Calculated properties

AlTaO4 [P-4m2] by DFT-PBE => mean electronic relative permittivity 5.381
InAl₃P₂As₂ [Pmm2, orthorhombic] by DFT-PBEsol (remark: doubtful) => mean electronic relative permittivity 9.717
HfSnO₄ [P4/mmm, tetragonal] by DFT-PBEsol (remark: doubtful) => mean electronic relative permittivity 5.618, long-wavelength refractive index (mean over directions) 2.370
MgCdSTe [R3m] by DFT-PBE (remark: doubtful) => mean electronic relative permittivity 6.313, long-wavelength refractive index (mean over directions) 2.513
α-quartz SiO₂ by PBE+D3(BJ) => mean electronic relative permittivity 2.464; vs expt.: electronic permittivity 2.4 (α-quartz)
B2 TlCl by DFT-PBE => mean electronic relative permittivity 5.018, long-wavelength refractive index (mean over directions) 2.240, birefringence (extraordinary less ordinary index) 0.000; vs expt.: electronic permittivity 5.1 (table mostly at 300 K), refractive index 2.193 (single crystal)
Cd₄S₃Se [P3m1, trigonal] by DFT-PBEsol (remark: doubtful) => mean electronic relative permittivity 6.918, long-wavelength refractive index (mean over directions) 2.630; vs expt.: CdSe0.25S0.75 (alloy, P63mc): refractive index 2.32 (film, transmission)
Ti4PdPt3Si4 [P-43m] by DFT-PBEsol (remark: doubtful) => mean electronic relative permittivity 18.55, long-wavelength refractive index (mean over directions) 4.307
red HgI₂, +2.4% biaxial strain in the (001) plane, other dimensions held by PBE+D3(BJ) (remark: doubtful) => mean electronic relative permittivity 6.061, long-wavelength refractive index (mean over directions) 2.462; vs expt.: unstrained HgI2 (P42/nmc): refractive index 2.45 (at 589 nm, lower of two listed values)
HfNiSi [F-43m], -0.75% biaxial strain in the (001) plane by DFT-PBE (remark: doubtful) => mean electronic relative permittivity 19.60, long-wavelength refractive index (mean over directions) 4.428
Cs₂LiBiBr₆ [Fm3̄m, cubic], +1% uniaxial strain along [111] by DFT-PBEsol => mean electronic relative permittivity 3.987, long-wavelength refractive index (mean over directions) 1.997, birefringence (extraordinary less ordinary index) -0.002
HfTiO4 [I-4m2] by DFT (LDA) => mean electronic relative permittivity 5.390, long-wavelength refractive index (mean over directions) 2.322, birefringence (extraordinary less ordinary index) -0.144; vs expt.: HfTiO4 (orthorhombic, Pbcn): refractive index 2.2 (film, at 550 nm, annealed, XPS Hf:Ti 0.38:0.62)
CdS [P6₃mc, hexagonal] by DFT-PBE (remark: doubtful) => mean electronic relative permittivity 6.278, long-wavelength refractive index (mean over directions) 2.506; vs expt.: CdS (greenockite, P63mc): refractive index 2.5; CdS (wurtzite, P63mc): electronic permittivity 5.32 (298 K)
zinc-blende GeC [F-43m] by PBE+D3(BJ) => mean electronic relative permittivity 7.912, long-wavelength refractive index (mean over directions) 2.813, birefringence (extraordinary less ordinary index) 0.000
GeSiO₄ [Cmmm, orthorhombic], on the lattice of HfSiO4 by DFT-PBE (remark: doubtful) => mean electronic relative permittivity 4.991
Ga₂GeSiO₇ [Cm, monoclinic] by DFT-r2SCAN => mean electronic relative permittivity 3.321, long-wavelength refractive index (mean over directions) 1.822